Calculated properties

Y3GaO6 (yttrium gallium oxide) (#36) by HSE06 hybrid DFT => calculated band gap 5.5 eV; vs measured: band gap 5.49 eV (powder, UV-visible absorption)
hexagonal MoTe2 (0001) on top of cubic MgSe2 (110) by r2SCAN+rVV10 with HSE06 band edges => ΔEv (film relative to the substrate) 0.663 eV, ΔEc (film relative to the substrate) -0.793 eV
hexagonal SrCuAs (10-12) on top of tetragonal RbN3 (112) by r2SCAN+rVV10 with HSE06 band edges => ΔEv (film relative to the substrate) 3.93 eV, ΔEc (film relative to the substrate) -1.10 eV
tetragonal SrHCl (001) on top of tetragonal PdS (001) by r2SCAN+rVV10 with HSE06 band edges => ΔEv (film relative to the substrate) -1.28 eV, ΔEc (film relative to the substrate) 2.88 eV
tetragonal TeO2 (110)/cubic CeO2 (111) junction by r2SCAN+rVV10 => interface separation energy 0.563 J/m^2, closest atomic contact across the interface 2.19 Å, interface dipole barrier -0.258 eV
AlSb0.875As0.125/GaSb heterostructure grown on GaSb(001) by HSE06 with spin–orbit coupling => ΔEc (second layer relative to the first layer) -0.405 eV, ΔEv (first layer relative to the second layer) -0.514 eV, calculated Eg(first layer) 1.51 eV, calculated Eg(second layer) 0.589 eV
hexagonal WN (10-10)/monoclinic Cu2SiS3 (010) junction by r2SCAN+rVV10 (remark: this method failed a lab check: work of separation) => interface separation energy 0.461 J/m^2
Y3BiO7 (yttrium bismuth oxide) (#63) by HSE06 hybrid DFT => calculated smallest direct gap 3.12 eV, calculated Eg (with SOC) 2.92 eV
rhombohedral Ba3Nb2O8 (0001) on top of cubic Rb2O (111), lattice match 2 by r2SCAN+rVV10 with HSE06 band edges => ΔEv (film relative to the substrate) -2.52 eV, ΔEc (film relative to the substrate) 0.924 eV
In0.6875Al0.0625Ga0.25As/In0.5Al0.25Ga0.25As0.875Sb0.125 on InP(001) by HSE06 with spin–orbit coupling => ΔEc (second layer relative to the first layer) 0.282 eV, ΔEv (first layer relative to the second layer) -0.0483 eV, calculated Eg(first layer) 0.578 eV, calculated Eg(second layer) 0.812 eV
P-4m2 InGaP2(100) [zincblende (110)] on Fm-3m PbSe(100) by r2SCAN+rVV10 => interface separation energy 0.488 J/m^2, closest atomic contact across the interface 2.71 Å, interface dipole barrier 0.532 eV
intermetallic Hf2Sn (#194) by r2SCAN meta-GGA => atomic volume 21 A^3/atom